PBE gives MnFePtNi in Pmm2 a longest distance from Mn to its first shell of neighbours of 2.802 Å. LAK gives B2CS in P3m1 a theoretical band gap of 1.99 eV. LAK predicts that WPtSe4 in Pmn21 (on the lattice of WSnSe4) has a density of states within about 0.4 eV of the Fermi level of 0.506 states/eV per atom. PBEsol predicts that scandium orthoniobate (ScNbO4) in P-4m2 has a density of 5.360 g/cm³, a mean distance to the nearest neighbour of 2.006 Å, a lattice constant a of 3.482 Å, a lattice constant c of 5.159 Å and a mean distance from the Sc site to its 8 nearest neighbours of 2.225 Å. WC gives wurtzite aluminium antimonide in P63mc (biaxially strained by -1% in the (11-20) plane) a theoretical band gap of 0.93 eV. When unstrained AlSb (F-43m) is measured, the band gap is 1.63 eV (300 K). PBE+U gives GdFe6Ga2Al4 in Immm a net moment of 0.25 μB per atom. PET-OMat-S (machine-learned potential) gives Mg3Hg3Se5S in Cm (+1.5% (001) biaxial strain, out-of-plane dimension fixed) an energy relative to the unstrained cell of 3.994 meV/atom and a mean in-plane stress, positive in tension of 1.467 GPa. PBEsol predicts that NaMgHBr2 in Pmmm has a lattice constant a of 3.710 Å, a lattice constant b of 3.763 Å, a lattice constant c of 7.443 Å, a density of 3.325 g/cm³, a mean distance to the nearest neighbour of 2.468 Å and a shortest distance from H to its first shell of neighbours of 1.855 Å. PBEsol predicts that TiSn3S4Se4 in C2/m has a theoretical band gap of 0.00 eV. WC gives Ni5Ga3 in Cmmm (+3% uniaxial strain along [100]) a volume of 11.6 Å³ per atom. In experiments on unstrained Ni5Ga3 (Cmmm), the volume is 11.92 Å³/atom (diffraction). SCAN gives K2AgMnF6 in Fm-3m (remark: doubtful: it includes the strain energy of another functional's geometry) an energy of formation of -2.63 eV per atom. LDA gives cubic potassium hexabromostannate(IV) in Fm-3m (P = 2 GPa) (remark: doubtful) a hole mass (harmonic mean over directions) of 0.781 m_e. PET-OMat-S (machine-learned potential) predicts that V3Co in Pm-3n has a volume of 12.5 Å³ per atom. PBEsol predicts that GeSc2TiO6 in R3 (biaxially strained by +2% in the (0001) plane) (remark: doubtful) has a hole mass (harmonic mean over directions) of 5.885 m_e. EAM (force field) predicts that PtCo5Pd2 in P3m1 has a volume of 12.7 Å³ per atom. GLLB-SC gives mercury(II) sulfide (HgS) in P3221 (remark: doubtful) a hole mass (harmonic mean over directions) of 1.724 m_e. MS2 predicts that CrTiNbN3 in P-3m1 (P-3m1 order with 33% unlike pairs) (remark: doubtful: it includes the strain energy of another functional's geometry) has an energy relative to the P3m1 order of -1.967 meV/atom. PBE+D3(BJ) predicts that AgAu2In in F-43m has a density of states within about 0.2 eV of the Fermi level of 0.270 states/eV per atom and a mean Fermi velocity of 13.19 10⁵ m/s. PBEsol predicts that ordered W0.5Mo0.5GeSi in C2/m has a volume of 14.1 Å³ per atom. PBEsol gives rock-salt cadmium monosulfide (biaxially strained by +3% in the (001) plane) a volume of 20.5 Å³ per atom. When unstrained CdS (F-43m) is measured, the volume is 24.81 Å³/atom (diffraction). LDA gives nickelous bromide (NiBr2) in R-3m (remark: without LO-TO splitting) a top optical phonon of 212 cm⁻¹. PBEsol predicts that magnesium germanium nitride (MgGeN2) in R-3m has a hole mass (harmonic mean over directions) of 0.674 m_e, a shear modulus (Hill average) of 152.9 GPa, a Young's modulus (Hill average) of 365.2 GPa, an elastic constant C11 of 456.4 GPa and an elastic constant C12 of 114.9 GPa. PET-OMat-S (machine-learned potential) predicts that ordered Ta0.5Nb0.5C in Pmm2 has an energy of formation of -0.19 eV per atom. PBEsol+D3(BJ) gives 8H-zinc monosulfide in P63mc (+2% (0001) biaxial strain, out-of-plane dimension fixed) a theoretical smallest direct gap of 2.162 eV. In the lab, unstrained ZnS (8H, P63mc) shows a band gap of 3.83 eV.